With LDA, we obtain for KPbCoH6 (Cm) (remark: doubtful: it includes the strain energy of another functional's geometry) a formation enthalpy of -0.23 eV per atom.
With PBEsol, we obtain for SrMg2Ti2O7 (P1) (remark: doubtful: it relaxed to a cell whose proportions differ from the given one's by over 8%) a formation enthalpy of -3.00 eV per atom.
With r2SCAN, we obtain for tetragonal La₂PdZnP₂O₂ (#115) a formation enthalpy of -2.07 eV per atom.
Calculations on FeNi6Zn (P4/mmm) with PBEsol yield a formation enthalpy of -0.12 eV per atom.
Calculations on hexagonal YAu₃B₂ (#191) with r2SCAN+rVV10 (remark: doubtful: it includes the strain energy of another functional's geometry) yield a formation enthalpy of 0.14 eV per atom.
With WC, we obtain for In2S (C2/m) (remark: doubtful: it includes the strain energy of another functional's geometry) a formation enthalpy of -0.34 eV per atom.
Calculations on trigonal ZnGeF₆ (#163) with BEEF-vdW (remark: doubtful: it includes the strain energy of another functional's geometry) yield a formation enthalpy of -2.43 eV per atom.
Calculations on tetragonal CuFe₄AlTe₈ (#111) with PET-OMat-S (machine-learned potential) (remark: not the ground state) yield a formation enthalpy of 0.09 eV per atom.
With PBEsol, we obtain for Cs2UO2Cl4 (C2/m) a formation enthalpy of -2.31 eV per atom.
Calculations on monoclinic CGeSi₃ (#12) with r2SCAN yield a formation enthalpy of 0.33 eV per atom.
Calculations on V2Al (Cmcm) with r2SCAN yield a formation enthalpy of -0.20 eV per atom.
With r2SCAN, we obtain for tetragonal Co₃CuNi₄ (#123) a formation enthalpy of 0.00 eV per atom.
With AM05, we obtain for monoclinic Cd₆S₂SeTe₃ (#8) a formation enthalpy of -0.45 eV per atom.
Calculations on Sr3Ca3SeTeS4 (C2) with PET-MAD-S 1.6 (machine-learned potential) yield a formation enthalpy of -2.35 eV per atom.
Calculations on trigonal WMo₃S₄Se₂Te₂ (#156) with rev-vdW-DF2 yield a formation enthalpy of -0.68 eV per atom.
Calculations on cubic Sr₂ZrNbO₆ (#225) with MACE-MPA-0 (machine-learned potential) yield a formation enthalpy of -3.12 eV per atom.
Calculations on rhombohedral IrSn (#166) with HSE06 (remark: doubtful: it includes the strain energy of another functional's geometry) yield a formation enthalpy of -0.03 eV per atom.
With r2SCAN, we obtain for orthorhombic Au₂SiSe₃ (#36) a formation enthalpy of -0.25 eV per atom.
With PBEsol, we obtain for rhombohedral Ge₄S₂SeTe (#160) (R3m order with 10% unlike pairs) (remark: doubtful: it relaxed to a cell whose proportions differ from the given one's by over 8%) a formation enthalpy of -0.21 eV per atom.
Calculations on rhombohedral AuBiS₂ (#166) with PBEsol yield a formation enthalpy of -0.10 eV per atom.
With r2SCAN, we obtain for V4TaIr5 (P4/mmm) a formation enthalpy of -0.58 eV per atom.
Calculations on YAgSe2 (P-421m) with r2SCAN yield a formation enthalpy of -1.45 eV per atom.
With r2SCAN, we obtain for tetragonal LuPd₅Al₄ (#123) a formation enthalpy of -0.89 eV per atom.
In experiments on HfMo2 (Fd-3m), the formation enthalpy is -19.2 kJ/mol (powder, high-temperature direct synthesis calorimetry). With MACE-MPA-0 (machine-learned potential), we obtain for HfMo2 (Fd-3m) a formation enthalpy of -0.18 eV per atom.
With TM, we obtain for trigonal Pb₂Hg₂STe₃ (#156) a formation enthalpy of -0.07 eV per atom.
With HSE06, we obtain for LiAuCl2 (R-3m) a formation enthalpy of -1.10 eV per atom.
Calculations on orthorhombic NbPt (#62) with HSE06 yield a formation enthalpy of -0.68 eV per atom.
With revTPSS, we obtain for Au2Ga2C3 (R3m) (remark: doubtful: it includes the strain energy of another functional's geometry) a formation enthalpy of 1.09 eV per atom.
With r2SCAN, we obtain for trigonal Ba₃ScTi₂O₉ (#164) a formation enthalpy of -3.36 eV per atom.
Calculations on Ruddlesden-Popper Sr2HfO4 (I4/mmm) with PBEsol yield a formation enthalpy of -3.29 eV per atom.
With LDA, we obtain for rhombohedral MgZn₅Se₆ (#146) (remark: doubtful: it includes the strain energy of another functional's geometry) a formation enthalpy of -0.68 eV per atom.
Calculations on monoclinic Sc₂InAgSe₄ (#10) with r2SCAN yield a formation enthalpy of -1.28 eV per atom.